r2SCAN+rVV10 predicts that trigonal InSiS3 [#162] has a volume of 21.9 Å³/atom.
r2SCAN predicts that the (111) face of cubic KPd2 [#227] has a surface energy of 0.71 J/m2.
r2SCAN+rVV10 predicts that orthorhombic ScTi2Sn [#63] has a magnetic moment of 0.00 μB/atom.
r2SCANh predicts that tetragonal Mg16HfSn7Ge8P32 [#82] has a volume of 23.4 Å³/atom.
PBEsol predicts that tetragonal CaCu9Ga2 [#141] (compare: mixture) has a volume in PBEsol of 13.55 Å³ per atom and a formation energy in PBEsol of -0.123 eV per atom.
r2SCAN+U gives monoclinic Zn3Ni2Mn4O12 [#15] a calculated least direct gap of 0.67 eV.
r2SCAN gives WNiP2 [P63/mmc] a magnetic moment of 0.00 μB/atom.
HSE06 gives Sm2Hf2O7 pyrochlore (remark: 4f levels left out) a calculated band gap of 5.24 eV.
r2SCAN predicts that cubic Th2C3 [#220] has a formation energy of -0.38 eV/atom.
r2SCAN gives rhombohedral Ta4Nb3 [#166] a magnetic moment of 0.00 μB/atom.
r2SCAN predicts that orthorhombic Sr2TaO3N [#71] has a volume of 14.7 Å³/atom.
r2SCAN predicts that the (11-20) surface of Hf6PtBi2 [P-62m] has a surface energy of 1.51 J/m2.
r2SCAN+U gives the (111) face of cubic MgMo2O4 [#227] an adsorption energy of H on an anion of -0.39 eV.
r2SCAN+rVV10 gives orthorhombic SmTmO3 [#62] (remark: 4f moments left out) a magnetic moment of 0.00 μB/atom.
r2SCAN predicts that tetragonal SrIr2Ge2 [#139] has a bulk modulus of 105 GPa.
r2SCAN gives LiNbO3-type MgSnO3 a calculated gap's slope with the logarithm of the volume of -7.98 eV, a gap's slope with pressure of 45.5 meV per GPa and a calculated least direct gap's slope with the logarithm of the volume of -8.02 eV.
r2SCAN predicts that Ti2InN MAX phase has a density of 6.52 g/cm³, an energy above competing phases of -52 meV/atom, a cohesive energy of 5.34 eV/atom and a states at Fermi level of 0.55 per eV per atom. In the lab, Ti2InN (P63/mmc) shows a density of 6.54 g/cm³ (theoretical density from lattice parameters).
r2SCAN+rVV10 gives rhombohedral Sr3MoO6 [#148] a bulk modulus of 111 GPa.
HSE06+D3 predicts that rhombohedral As2Te2S [#166] has an energy of the cheapest swap of two unlike atoms of 0.61 eV.
r2SCAN gives rhombohedral BaSnO3 [#148] a volume of 16.2 Å³/atom. In the lab, BaSnO3 (Pm-3m) shows a volume of 13.87 Å³/atom (diffraction).
HSEsol predicts that Cu4Hg8Ga3RhS16 [C2] has a volume of 21.3 Å³/atom.
r2SCAN predicts that the (013) surface of TbAl4 [Imma] has a work function of 4.00 eV.
the study of doping limits (r2SCAN, against HSE06's band edges) gives chalcopyrite MgSnAs2 [I-42d] a n-type doping limit below the conduction-band bottom of -0.32 eV and a p-type doping limit above the valence-band top of 0.37 eV.
HSE06 gives trigonal Bi2Mg4O9 [#158] a magnetic moment of 0.00 μB/atom.
r2SCAN+rVV10 gives the (001) surface of BiIn2Te3 [Immm] a work function of 4.50 eV.
r2SCAN+rVV10 predicts that rhombohedral NaAsS2 [#148] has an elongation of the equilibrium shape of 1, a flatness of the equilibrium shape of 1.391, a mean surface energy of the equilibrium shape of 0.28 J/m², a formation energy of a 5 nm particle of -0.635 eV per atom and a sphericity of the equilibrium shape of 0.89.
a fit to the RPA's screening (on r2SCAN's bands) predicts that orthorhombic Ca2ScGaO5 [#46] has an inverse range of the screening of 1.41 Å⁻¹.
r2SCAN gives trigonal LaScTeO6 [#163] a bulk modulus of 134 GPa.
r2SCAN predicts that cubic V2RuOs [#225] has a volume of 13.6 Å³/atom.
r2SCAN predicts that tetragonal PmPd2Au4 [#139] has a formation energy of -0.53 eV/atom.
PET-OMATPES, in a cluster expansion on structures that the potential relaxed and DFT didn't gives cubic Co2MnGe [#225] (pair: Ge Mn) a disordering temperature by a learned potential's cluster expansion of 3370 K, a temperature of full disorder by a learned potential's cluster expansion of 3620 K, a share of antisites at 1000 K by a learned potential's cluster expansion of 0.0 % and an ordering energy by a learned potential's cluster expansion of 102 meV per atom.
r2SCAN gives the (10-1) surface of Hf3CoGe3 [C2/m] (no spin) a work function of 3.79 eV.